{"formula": "trigonal PbIrPAs", "sg": "P3m1, trigonal", "case": "-1% (0001) biaxial strain", "xc": "r2SCAN", "lattice parameter a [Å]": 3.693, "lattice constant c [Å]": 8.360, "D_calc [g/cm^3]": 8.498, "average nearest-neighbor distance ⟨dNN⟩ [Å]": 2.411, "d_min(P–first shell) [Å]": 2.231, "distance from phosphorus to the furthest atom in its first coordination sphere [Å]": 2.231}
{"formula": "monoclinic LiCrS2", "sg": "C2/m, monoclinic", "xc": "PBEsol", "lattice parameter a [Å]": 5.818, "b-axis length [Å]": 3.442, "lattice constant c [Å]": 5.958, "D_calc [g/cm^3]": 3.425, "average nearest-neighbor distance ⟨dNN⟩ [Å]": 2.418, "conventional-cell β [degrees]": 90.45, "measured": "LiCrS2 (ordered NiAs type, P-3m1): density 3.26 g/cm³ (X-ray density, X-ray diffraction)"}
{"formula": "In4SeS3", "sg": "Pm", "xc": "PBEsol", "lattice parameter a [Å]": 4.404, "b-axis length [Å]": 3.994, "lattice constant c [Å]": 10.79, "D_calc [g/cm^3]": 5.551, "average nearest-neighbor distance ⟨dNN⟩ [Å]": 2.542, "conventional-cell β [degrees]": 90.32}
{"formula": "tetragonal CoNi3Ge2Si2", "sg": "P4mm, tetragonal", "case": "uniaxially strained by -1.6% along [001]", "xc": "PBEsol", "lattice parameter a [Å]": 4.511, "lattice constant c [Å]": 4.685, "D_calc [g/cm^3]": 7.602, "average nearest-neighbor distance ⟨dNN⟩ [Å]": 2.316, "d_min(Ni–first shell) [Å]": 2.277, "distance from nickel to the furthest atom in its first coordination sphere [Å]": 2.708}
{"formula": "monoclinic Ta2Nb4CN2", "sg": "C2, monoclinic", "case": "uniaxially strained by +1% along [001]", "xc": "r2SCAN", "lattice parameter a [Å]": 5.322, "b-axis length [Å]": 9.220, "lattice constant c [Å]": 4.997, "D_calc [g/cm^3]": 10.48, "average nearest-neighbor distance ⟨dNN⟩ [Å]": 2.167, "d_min(Nb–first shell) [Å]": 2.172}
{"formula": "tetragonal LuCu4Al8", "sg": "I4/mmm, tetragonal", "case": "-0.5% (001) biaxial strain", "xc": "r2SCAN", "lattice parameter a [Å]": 8.667, "lattice constant c [Å]": 5.072, "D_calc [g/cm^3]": 5.623, "average nearest-neighbor distance ⟨dNN⟩ [Å]": 2.599, "d_min(Al–first shell) [Å]": 2.526, "distance from aluminum to the furthest atom in its first coordination sphere [Å]": 3.162}
{"formula": "antimonselite (antimony selenide)", "case": "-1.5% (100) biaxial strain", "xc": "r2SCAN+D3(BJ)", "lattice parameter a [Å]": 12.20, "b-axis length [Å]": 3.926, "lattice constant c [Å]": 11.36, "D_calc [g/cm^3]": 5.866, "average nearest-neighbor distance ⟨dNN⟩ [Å]": 2.650, "d_min(Sb–first shell) [Å]": 2.606, "measured": "Sb2Se3 (Pnma): a = 11.68 Å (300 K, on the paper's own axes); unstrained Sb2Se3 (antimonselite, Pnma): density 5.88 g/cm³"}
{"formula": "orthorhombic ordered Ba0.5Sr0.5HfO3", "sg": "Amm2, orthorhombic", "xc": "LDA", "lattice parameter a [Å]": 8.179, "b-axis length [Å]": 5.784, "lattice constant c [Å]": 5.784, "D_calc [g/cm^3]": 8.228, "average nearest-neighbor distance ⟨dNN⟩ [Å]": 2.205, "d_min(Sr–first shell) [Å]": 2.851}
{"formula": "vacancy-ordered double perovskite rubidium hexabromostannate", "xc": "r2SCAN", "lattice parameter a [Å]": 10.75, "D_calc [g/cm^3]": 4.110, "average nearest-neighbor distance ⟨dNN⟩ [Å]": 2.884, "d_min(Rb–first shell) [Å]": 3.802, "distance from rubidium to the furthest atom in its first coordination sphere [Å]": 3.802, "measured": "a = 10.58 Å (K2PtCl6 type)"}
{"formula": "trigonal InAlNSb", "sg": "P3m1, trigonal", "case": "uniaxially strained by +2% along [0001]", "xc": "PBE", "lattice parameter a [Å]": 3.919, "lattice constant c [Å]": 6.741, "D_calc [g/cm^3]": 5.141, "average nearest-neighbor distance ⟨dNN⟩ [Å]": 2.181, "d_min(N–first shell) [Å]": 1.880, "distance from nitrogen to the furthest atom in its first coordination sphere [Å]": 1.880}
{"formula": "hexagonal VTaSe4", "sg": "P-6m2, hexagonal", "case": "nonmagnetic calculation", "xc": "PBE+D3(BJ)", "lattice parameter a [Å]": 3.361, "lattice constant c [Å]": 12.42, "D_calc [g/cm^3]": 7.489, "average nearest-neighbor distance ⟨dNN⟩ [Å]": 2.537}
{"formula": "orthorhombic ordered Mg0.5Cd0.5WO3", "sg": "Pmn2_1, orthorhombic", "case": "-2.4% (010) biaxial strain", "xc": "PBEsol", "lattice parameter a [Å]": 7.031, "b-axis length [Å]": 5.578, "lattice constant c [Å]": 5.398, "D_calc [g/cm^3]": 9.418, "average nearest-neighbor distance ⟨dNN⟩ [Å]": 2.004, "d_min(Mg–first shell) [Å]": 1.935}
{"formula": "orthorhombic SiO2 (silica)", "sg": "Pccn, orthorhombic", "case": "+1.6% (100) biaxial strain", "xc": "PBEsol", "lattice parameter a [Å]": 4.659, "b-axis length [Å]": 8.223, "lattice constant c [Å]": 8.775, "D_calc [g/cm^3]": 2.374, "average nearest-neighbor distance ⟨dNN⟩ [Å]": 1.623, "d_min(Si–first shell) [Å]": 1.619, "measured": "unstrained SiO2 (amorphous, fused silica): density 2.21 g/cm³ (298 K)"}
{"formula": "tetragonal ordered Ba0.5Sr0.5MoO3", "sg": "P4/mmm, tetragonal", "xc": "PBEsol", "lattice parameter a [Å]": 3.988, "lattice constant c [Å]": 7.972, "D_calc [g/cm^3]": 6.716, "average nearest-neighbor distance ⟨dNN⟩ [Å]": 2.149, "d_min(Mo–first shell) [Å]": 1.963, "distance from molybdenum to the furthest atom in its first coordination sphere [Å]": 2.023}
{"formula": "Ru2GeSi", "sg": "P21", "case": "+4.5% uniaxial strain along [100]", "xc": "PBEsol", "lattice parameter a [Å]": 4.969, "b-axis length [Å]": 4.681, "lattice constant c [Å]": 4.708, "D_calc [g/cm^3]": 9.187, "average nearest-neighbor distance ⟨dNN⟩ [Å]": 2.409, "d_min(Ge–first shell) [Å]": 2.439}
{"formula": "trigonal Mo3Re7", "sg": "P3m1, trigonal", "case": "under 2.5 GPa pressure", "xc": "PBEsol", "lattice parameter a [Å]": 2.746, "lattice constant c [Å]": 22.61, "D_calc [g/cm^3]": 17.90, "average nearest-neighbor distance ⟨dNN⟩ [Å]": 2.712, "d_min(Mo–first shell) [Å]": 2.746, "distance from molybdenum to the furthest atom in its first coordination sphere [Å]": 2.884}
{"formula": "trigonal ordered Mg0.5Cd0.25Zn0.25O", "sg": "P3m1, trigonal", "case": "under 6 GPa pressure", "xc": "LDA", "lattice parameter a [Å]": 3.236, "lattice constant c [Å]": 10.55, "D_calc [g/cm^3]": 5.040, "average nearest-neighbor distance ⟨dNN⟩ [Å]": 1.946, "d_min(Zn–first shell) [Å]": 1.918, "distance from zinc to the furthest atom in its first coordination sphere [Å]": 1.958}
{"formula": "monoclinic Mn3NiCu2Al6", "sg": "P2/m, monoclinic", "case": "under 6 GPa pressure", "xc": "PBE", "lattice parameter a [Å]": 7.035, "b-axis length [Å]": 2.772, "lattice constant c [Å]": 8.332, "D_calc [g/cm^3]": 5.700, "average nearest-neighbor distance ⟨dNN⟩ [Å]": 2.520, "d_min(Cu–first shell) [Å]": 2.544}
{"formula": "tetragonal Be8NiZn4", "sg": "I4/mmm, tetragonal", "xc": "PBE", "lattice parameter a [Å]": 7.763, "lattice constant c [Å]": 4.541}
{"formula": "TaNbAl6", "sg": "Cmmm", "case": "-0.75% biaxial strain in the (010) plane", "xc": "PBEsol", "lattice parameter a [Å]": 5.370, "b-axis length [Å]": 8.559, "lattice constant c [Å]": 5.370, "D_calc [g/cm^3]": 5.863, "average nearest-neighbor distance ⟨dNN⟩ [Å]": 2.684, "d_min(Al–first shell) [Å]": 2.683}
{"formula": "hexagonal Ba3BPO7", "sg": "P6_3mc, hexagonal", "xc": "r2SCAN", "lattice parameter a [Å]": 5.521, "lattice constant c [Å]": 14.70, "D_calc [g/cm^3]": 4.843, "average nearest-neighbor distance ⟨dNN⟩ [Å]": 1.775, "d_min(O–first shell) [Å]": 1.392, "distance from oxygen to the furthest atom in its first coordination sphere [Å]": 1.540, "measured": "a = 5.49, c = 14.755 Å, density 4.883 g/cm³ (hexagonal, calculated from X-ray cell)"}
{"formula": "orthorhombic Zn3V2O8 (zinc orthovanadate)", "sg": "Cmce, orthorhombic", "case": "+1.6% (100) biaxial strain", "xc": "r2SCAN", "lattice parameter a [Å]": 5.969, "b-axis length [Å]": 11.75, "lattice constant c [Å]": 8.390, "D_calc [g/cm^3]": 4.809, "average nearest-neighbor distance ⟨dNN⟩ [Å]": 1.801, "d_min(O–first shell) [Å]": 1.704, "measured": "Zn3V2O8 (Cmce): a = 6.114, b = 11.53, c = 8.301 Å (powder X-ray diffraction, on the paper's own axes); unstrained Zn3V2O8 (Cmce): density 5000 kg/m³"}
{"formula": "scheelite strontium tungstate", "case": "under 4 GPa pressure", "xc": "PBE", "lattice parameter a [Å]": 5.401, "lattice constant c [Å]": 11.84, "D_calc [g/cm^3]": 6.449, "average nearest-neighbor distance ⟨dNN⟩ [Å]": 1.921, "d_min(W–first shell) [Å]": 1.794, "distance from tungsten to the furthest atom in its first coordination sphere [Å]": 1.794, "measured": "SrWO4 (tetragonal, I41/a) at ambient pressure: a = 5.411, c = 11.924 Å, density 6.372 g/cm³ (X-ray)"}
{"formula": "rhombohedral Na2Nb3S6", "sg": "R32, rhombohedral", "xc": "PBEsol", "lattice parameter a [Å]": 5.788, "lattice constant c [Å]": 43.17, "D_calc [g/cm^3]": 4.113, "average nearest-neighbor distance ⟨dNN⟩ [Å]": 2.529, "d_min(Nb–first shell) [Å]": 2.462, "distance from niobium to the furthest atom in its first coordination sphere [Å]": 2.476}
{"formula": "orthorhombic Rb6KMnAs4", "sg": "Pmn2_1, orthorhombic", "xc": "PBE", "lattice parameter a [Å]": 10.82, "b-axis length [Å]": 9.444, "lattice constant c [Å]": 8.746}
{"formula": "TaNb3S8", "sg": "P2/m", "xc": "PBEsol", "lattice parameter a [Å]": 6.211, "b-axis length [Å]": 3.293, "lattice constant c [Å]": 11.09, "D_calc [g/cm^3]": 5.243, "average nearest-neighbor distance ⟨dNN⟩ [Å]": 2.419, "conventional-cell β [degrees]": 90.05}
{"formula": "rock-salt CsF", "sg": "Fm-3m", "xc": "r2SCAN", "lattice parameter a [Å]": 6.014, "D_calc [g/cm^3]": 4.639, "average nearest-neighbor distance ⟨dNN⟩ [Å]": 3.007, "measured": "a = 6.01 Å (rock-salt, 298 K), density 4.6 g/cm³"}
{"formula": "trigonal K2PdC2", "sg": "P-3m1, trigonal", "case": "uniaxially strained by -1.2% along [0001]", "xc": "PBE", "lattice parameter a [Å]": 5.178, "lattice constant c [Å]": 5.222, "D_calc [g/cm^3]": 2.857, "average nearest-neighbor distance ⟨dNN⟩ [Å]": 2.116, "d_min(C–first shell) [Å]": 1.268, "distance from carbon to the furthest atom in its first coordination sphere [Å]": 1.268, "measured": "unstrained K2PdC2 (P-3m1): a = 5.076 Å (4 K, neutron powder diffraction)"}
{"formula": "hexagonal TiMo2N3", "sg": "P-6m2, hexagonal", "xc": "PBEsol", "lattice parameter a [Å]": 2.844, "lattice constant c [Å]": 16.61, "D_calc [g/cm^3]": 8.044, "average nearest-neighbor distance ⟨dNN⟩ [Å]": 2.142}
{"formula": "tetragonal TaMoCo6", "sg": "P4/mmm, tetragonal", "xc": "PBEsol", "lattice parameter a [Å]": 5.053, "lattice constant c [Å]": 3.568, "D_calc [g/cm^3]": 11.49, "average nearest-neighbor distance ⟨dNN⟩ [Å]": 2.496, "d_min(Mo–first shell) [Å]": 2.498, "distance from molybdenum to the furthest atom in its first coordination sphere [Å]": 2.527}
{"formula": "orthorhombic LiCaN", "sg": "Pnma, orthorhombic", "case": "+1% (001) biaxial strain", "xc": "PBEsol", "lattice parameter a [Å]": 8.497, "b-axis length [Å]": 3.666, "lattice constant c [Å]": 5.447, "D_calc [g/cm^3]": 2.389, "average nearest-neighbor distance ⟨dNN⟩ [Å]": 2.199, "d_min(Li–first shell) [Å]": 2.085, "measured": "LiCaN (Pnma): a = 8.471, b = 3.676, c = 5.537 Å (single crystal, single-crystal diffraction, on the paper's own axes)"}
{"formula": "rhombohedral Hf4C3N", "sg": "R-3m, rhombohedral", "xc": "PBEsol", "lattice parameter a [Å]": 3.242, "lattice constant c [Å]": 31.68, "D_calc [g/cm^3]": 13.20, "average nearest-neighbor distance ⟨dNN⟩ [Å]": 2.268}